Calculated properties

MACE-MPA-0 (machine-learned potential) gives Ga3Al5N8 in Cm (-1% biaxial strain in the (001) plane) an elastic strain energy of 2.461 meV per atom and an average in-plane stress (tensile positive) of -3.596 GPa. In the lab, unstrained TiO2 (rutile, P42/mnm) shows a band gap of 3.0 eV. GW (G0W0 from PBEsol) predicts that rutile TiO2 (biaxially strained by -0.5% in the (001) plane) has a theoretical energy gap of 3.2 eV. GGA-PBE predicts that TaWMo2 in #10 has a N(E) within ~0.2 eV of EF of 0.421 states/eV per atom, an average vF of 7.356 10⁵ m/s, a G_VRH of 112.3 GPa, a VRH-averaged elastic modulus E of 293.8 GPa, an isotropic Poisson ratio (VRH) of 0.308 and a longitudinal sound velocity vl (polycrystalline) of 5.366 km/s. In the lab, Co (Fm-3m) shows a Young's modulus of 199.7 GPa (β (fcc), 298 K), a C11 of 225 GPa (298 K), a C12 of 160 GPa (298 K), a C44 of 92 GPa (298 K) and a Poisson's ratio of 0.337 (β (fcc), 298 K). In the lab, Co (P63/mmc) shows a shear modulus of 76.5 GPa. EAM (force field) predicts that Co in Fm-3m has a G_VRH of 59.59 GPa, a VRH-averaged elastic modulus E of 160.6 GPa, an elastic stiffness constant C11 of 212.2 GPa, an elastic stiffness constant C12 of 156.4 GPa, an elastic stiffness constant C44 of 98.43 GPa and an isotropic Poisson ratio (VRH) of 0.347. GGA-PBE gives LiPbI3 in Pm-3m an electron effective mass m* of 0.17 m_e. AM05 gives AlAgCu2 in P2/m a N(E) within ~0.2 eV of EF of 0.305 states/eV per atom and an average vF of 9.145 10⁵ m/s. Experiment gives Ru (hcp, P63/mmc) a Poisson's ratio of 0.25 (298 K, annealed), a longitudinal speed of sound of 6530 m/s (293 K) and a transverse speed of sound of 3740 m/s, or 3.74 km/s. Experiment gives Ru (hexagonal, P63/mmc) a Debye temperature of 600 K. GGA-PBE predicts that face-centered cubic Ru has an elastic stiffness constant C44 of 241.3 GPa, an isotropic Poisson ratio (VRH) of 0.249, a longitudinal sound velocity vl (polycrystalline) of 6.732 km/s, a polycrystalline transverse sound velocity of 3.890 km/s and a θD^el of 536.4 K. GGA-PBEsol gives YSc4AlN6 in #99 (biaxially strained by +2% in the (001) plane) a strain component in the direction normal to (001) of -1.271 %.